Computed values

compound, space group, theory, remark, result, measured
beta-tin germanium, "I4_1/amd, no. 141", DFT (PBE), -, mean atomic volume 19.2 Å^3/atom, Ge (Fd-3m): volume 22.63 Å³/atom (diffraction)
Hf3TiO8, P-4m2, SCAN, doubtful: it includes the strain energy of another functional's geometry, formation energy per atom -3.71 eV atom⁻¹, -